DFT results

With rMS-RPBEl, we obtain for the (100) facet of CuCo₂Ru [I4̄m2] (5.3-Å-thick slab) a work function Φ of 4.39 eV.
With PBEsol+D3(BJ), we obtain for the (010) surface of HgZn2Te3 [Cc] (6.6 Å film) (remark: doubtful: it includes the strain energy of another functional's geometry) a surface energy γ of 0.54 J/m².
Calculations on a neutral Sr interstitial in SrScSb [P4/nmm] (24-atom cell, from the pure elements) with optB86b-vdW (remark: doubtful: it includes the strain energy of another functional's geometry) yield an E_form of 2.78 eV.
Calculations on GaAl₂Ag₃S₆ [P31m] with PBEsol yield an average electron effective mass of 0.36 m0.
Calculations on Mg_Mn in Al₃MnLa [R3̄m] (site fraction 1/7) with PBEsol+DMFT yield a largest lasting magnetic moment of any d shell in the paramagnetic regime of 0.196 μB and a maximum short-time (τ = 0) d-shell moment of 1.847 μB.
Calculations on Va_Cd⁰ (site 1 of 4) in Zn₃Cd₄S₄Se₃ [R3m] (42-atom simulation cell) with LDA (remark: doubtful: the moment doesn't fit the electron count, so bands are partly filled on this k-mesh) yield a M_tot per cell of 0.977 μB and a largest local magnetic moment (spin contribution) of 0.458 μB.
With r2SCAN, we obtain for Ag_Au (12-fold site) in BiAu₅Mg [P4/mmm] (site fraction 1/20) a substitutional energy of 0.17 eV.
With HSE06, we obtain for Va_Ag⁰ (site 2 of 2) in ZrAg₂RbCsTe₄ [P2] (36-atom simulation cell) a calculated largest energy gap near the Fermi level of 2.091 eV and a calculated energy of the lowest unoccupied state relative to the highest occupied state of 0.000 eV.
With WC, we obtain for the (101̄0) facet of Sr₇Ba₂ [P3̄m1] (11.6-Å-thick slab) (remark: doubtful: it includes the strain energy of another functional's geometry) a surface energy γ of 0.64 J/m².
Calculations on In substituting for Au in La2AuGe [P4/mmm] (1 in 8) with SevenNet-l3i5 (machine-learned potential) yield a substitutional energy of 0.69 eV.
With r2SCAN, we obtain for the (001) surface of Pb5S4Te [Immm] (10.6 Å film) (remark: doubtful) a work function Φ of 4.40 eV.
Calculations on the (0001) facet of Ga₈Pd₆Mg [R3̄] (10.3-Å-thick slab) with r2SCAN+SOC (remark: doubtful: it includes the strain energy of another functional's geometry) yield a surface energy γ of 1.22 J/m².
Calculations on SiGe3S4 [C2] with rev-vdW-DF2 (remark: doubtful: the cell and its end members may not have kept one structure) yield a SiS–GeS mixing energy (Imma endmembers as reference) of 2.707 meV atom⁻¹.
Calculations on the (110) facet of CrTi₂Zr₂N₅ [I4mm] (4.4-Å-thick slab) with PBEsol (remark: not the ground state) yield an average DOS within approximately ±0.2 eV of the Fermi level of 0.491 states/eV per atom, a spin polarisation in the vicinity of the Fermi level of 2.11 % and a largest local magnetic moment (spin contribution) of 1.666 μB.
Calculations on the (100) facet of RuPdSrGe₂ [I4̄m2] (6.3-Å-thick slab) with r2SCAN yield a surface energy γ of 1.36 J/m².
Calculations on a sheet of ScTaO4 [P2/m] (2 layers) with HISS+SOC yield a CBM depth below vacuum of 3.91 eV.
With r2SCAN, we obtain for the (100) facet of AlPt₂CaGe [P4/nmm] (6.1-Å-thick slab) a work function Φ of 3.98 eV.
Calculations on Cu₂Y₂O₅ [Pnma] with HSE06 yield a calculated largest energy gap near the Fermi level of 2.848 eV and a calculated energy of the lowest unoccupied state relative to the highest occupied state of 0.375 eV.
With TM, we obtain for Hf3Si2 [P4/mbm] an average DOS within approximately ±0.4 eV of the Fermi level of 0.657 states/eV per atom.
Calculations on Sc_Y in Ga₁₂PdY₄ [Im3̄m] (dopant: Sc, 12.5%) with TM (remark: doubtful) yield an average DOS within approximately ±0.4 eV of the Fermi level of 0.258 states/eV per atom.
Calculations on CrPd3 [Pm-3m] with r2SCAN-L yield an average DOS within approximately ±0.4 eV of the Fermi level of 1.244 states/eV per atom, a spin polarisation in the vicinity of the Fermi level of 43.49 % and a largest local magnetic moment (spin contribution) of 3.068 μB.
Calculations on C_N (site 6 of 8) in ZnN₆ [C2] (dopant: C, 2.08%) with PBEsol+D3 yield a M_tot per cell of 1 μB and a largest local magnetic moment (spin contribution) of 0.240 μB.
With LDA, we obtain for AlCoCu [P6̄2m] an average DOS within approximately ±0.4 eV of the Fermi level of 0.750 states/eV per atom, a spin polarisation in the vicinity of the Fermi level of -29.02 % and a largest local magnetic moment (spin contribution) of 0.825 μB.
With EAM (force field), we obtain for Cu₄Pd [I4/m] a volume of 12.5 A^3/atom. Experiment gives Cu4Pd (P42/m) a volume of 12.44 Å³/atom (diffraction).